Computed values

[PET-MAD-S 1.6 (machine-learned potential)] Sc2GaP (R-3m) (remark: without LO-TO splitting): highest zone-center phonon = 330 cm⁻¹
[DFT (LDA)] InAl4P3As2 (I-4m2) (remark: without LO-TO splitting): highest zone-center phonon = 449 cm⁻¹
[r2SCAN+D3(BJ)] InTe (R3m), biaxial ε_∥ = -3%, (0001) plane (remark: without LO-TO splitting): highest zone-center phonon = 215 cm⁻¹
[DFT-HSE06] IrRh2Ga3 (P4/mmm) (remark: without LO-TO splitting): highest zone-center phonon = 258 cm⁻¹
[PET-OMAD-S (machine-learned potential)] CuSc2AsS2 (I-4m2) (remark: without LO-TO splitting): highest zone-center phonon = 360 cm⁻¹
[DFT-r2SCAN] BeHg2ZnTe4 (R3m) (remark: without LO-TO splitting): highest zone-center phonon = 458 cm⁻¹
[rVV10] W2CrSe4Te2 (P3m1), -3.6% [0001] uniaxial strain, lateral dimensions fixed (remark: not the ground state; doubtful; without LO-TO splitting): highest zone-center phonon = 330 cm⁻¹
[DFT-HSE06] MnRh2Al3 (P4/mmm), +1.5% biaxial strain in the (001) plane (remark: without LO-TO splitting): highest zone-center phonon = 385 cm⁻¹
[DFT-r2SCAN] KHgInBr6 (P312) (remark: without LO-TO splitting): highest zone-center phonon = 179 cm⁻¹
[SevenNet-0 (machine-learned potential)] CaAs2 (C2/m) (remark: without LO-TO splitting): highest zone-center phonon = 198 cm⁻¹
[DFT-r2SCAN] delafossite CuAlO2 (R-3m), -2% strain applied along the [0001] axis (remark: without LO-TO splitting): highest zone-center phonon = 810 cm⁻¹; vs expt.: unstrained CuAlO2 (rhombohedral delafossite, R-3m): highest zone-centre phonon = 767.2 cm⁻¹ (Raman spectroscopy)
[DFT-PBEsol] V2Mn3 (I4/mmm) (remark: without LO-TO splitting): highest zone-center phonon = 331 cm⁻¹
[DFT-PBEsol] Ru2GeAl (P4/mmm) (remark: without LO-TO splitting): highest zone-center phonon = 341 cm⁻¹
[PET-OMat-S (machine-learned potential)] LaNiZnSi (R3m) (remark: without LO-TO splitting): highest zone-center phonon = 318 cm⁻¹
[PET-OMat-S (machine-learned potential)] Hf2Zr3Cu (P4/mmm) (remark: without LO-TO splitting): highest zone-center phonon = 178 cm⁻¹
[DFT-HSE06] cubic BAs (remark: without LO-TO splitting): highest zone-center phonon = 720 cm⁻¹; vs expt.: highest zone-centre phonon = 698 cm⁻¹ (zinc blende, single crystal, 294 K, Raman spectroscopy)
[DFT-r2SCAN] ordered Hg0.75Cd0.25S (P-43m) (remark: without LO-TO splitting): highest zone-center phonon = 279 cm⁻¹
[DFT-PBEsol] BaMgAl (I4/mmm) (remark: without LO-TO splitting): highest zone-center phonon = 293 cm⁻¹
[r2SCAN+D3(BJ)] Cu2InGaSe4 (I-4) (remark: without LO-TO splitting): highest zone-center phonon = 313 cm⁻¹
[DFT-PBEsol] ScIrCoGa (F-43m) (remark: without LO-TO splitting): highest zone-center phonon = 288 cm⁻¹
[DFT-HSE06] SiC (C2/m), -3.6% uniaxial strain along [100], other dimensions held (remark: without LO-TO splitting): highest zone-center phonon = 1063 cm⁻¹; vs expt.: unstrained SiC (3-layer polytype, F-43m): highest zone-centre phonon = 795 cm⁻¹ (Raman)
[r2SCAN+rVV10] Ca3Tl3SeS2Cl3 (Cm), -1% uniaxial strain along [100] (remark: without LO-TO splitting): highest zone-center phonon = 258 cm⁻¹
[DFT-PBEsol] Nb4Cu (Fmmm), lattice parameters set to Nb4Au values (remark: without LO-TO splitting): highest zone-center phonon = 191 cm⁻¹
[DFT-HSE06] Li2Tl2STe3 (C2), biaxial ε_∥ = +0.5%, (001) plane (remark: without LO-TO splitting): highest zone-center phonon = 360 cm⁻¹